We ran r²SCAN on ScKSe2 [R3m] and found that its volume is 28.8 Å3/atom.
We ran MACE-MPA-0 (machine-learned potential) on monoclinic LuBiO4 [P2/c, #13] and found that its volume is 13.2 Å3/atom.
When Ag2SrCdCl6 [R3] is calculated with r²SCAN, the volume is 26.0 Å3/atom.
We ran HISS on rhombohedral BaIr2Cu [R3m, #160] and found that its volume is 22.4 Å3/atom.
When orthorhombic NaTl3Br4 [Cmmm, #65] is calculated with PBEsol, the volume is 33.2 Å3/atom.
When hexagonal-diamond Ge [P63/mmc] is calculated with GFN1-xTB (tight binding), the volume is 24.4 Å3/atom. In experiments on Ge (Fd-3m), the volume is 22.63 Å³/atom (298 K, diffraction).
When BTeF [Amm2] is calculated with HSE06+D3, the volume is 25.7 Å3/atom.
When hexagonal HgScAu2Si2 [P-6m2, #187] is calculated with r²SCAN, the volume is 18.5 Å3/atom.
We ran PET-OMat-S+D3(BJ) (machine-learned potential) on orthorhombic YScIn2N4 [Pmm2, #25] (uniaxially strained by -2% along [001]) and found that its volume is 12.6 Å3/atom.
When orthorhombic Al2Ga2AsSb3 [Pmm2, #25] is calculated with r²SCAN, the volume is 27.5 Å3/atom.
We ran PET-MAD-S 1.6 (machine-learned potential) on CdCuTeF [P4/nmm] and found that its volume is 18.3 Å3/atom.
When tetragonal AgCuHgSiS4 [I-4, #82] is calculated with HSE06, the volume is 21.0 Å3/atom.
We ran LDA on trigonal Th2NPO [P3m1, #156] and found that its volume is 18.6 Å3/atom.
When BaRhAsO6 [P312] is calculated with HSE06, the volume is 14.1 Å3/atom.
When rhombohedral NiSnF6 [R-3, #148] (uniaxially strained by -1% along [0001]) is calculated with HSE06, the volume is 14.0 Å3/atom. Experimentally, unstrained NiSnF6 (R-3) has a volume of 13.18 Å³/atom (diffraction).
We ran PET-OMat-S (machine-learned potential) on Al7NAs6 [R3] and found that its volume is 21.0 Å3/atom.